Computed values

## Pd₂B (Pnnm)
r²SCAN results
volume: 13 Å³ per atom
experimental value: volume = 12.47 Å³/atom (diffraction)

## rocksalt KBr
HSE results
theoretical band gap: 5.6 eV
experimental value: band gap = 7.3 eV (threshold of recombination-luminescence excitation)

## LuBiO₄ (C2/c)
SevenNet-l3i5 (machine-learned potential) results
formation energy: -2.0 eV per atom

## TiRhNi4 (F-43m)
optB88-vdW results
formation energy: -0.3 eV per atom

## BeGa₂Te₄ (I4̄)
PET-OMat-S+D3(BJ) (machine-learned potential) results
volume: 28 Å³ per atom

## Rh₂BiSbS₂ (P2₁), (2+2) SL
HSE results
mean distance from Sb to its 4 nearest neighbours: 2.566 Å
mean distance from Bi to its 4 nearest neighbours: 2.630 Å

## ZrNbC (P3̄m1), (4+4) SL
HSE results
density of states within about 0.4 eV of the Fermi level: 0.413 states/eV per atom

## GaTeSiAs, sheet, two layers, parallel, Te over Si
HSE06+D3 results
remark: doubtful
electron affinity: 4.4 eV

## AgInSe2 (R-3m)
PET-OMat-S (machine-learned potential) results
volume: 23 Å³ per atom
experimental value: AgInSe2 (I-42d): volume = 27.00 Å³/atom (diffraction)

## ordered Al₀.₅Ga₀.₅ (C2/m), (4+4) SL
SOGGA results
volume: 17 Å³ per atom

## RuWO4 (Cmmm), 1 + 1 superlattice
GGA-PBEsol results
formation energy: -1.6 eV per atom

## ZrSnS₄ (I4̄)
GGA-PBEsol results
static dielectric constant: 10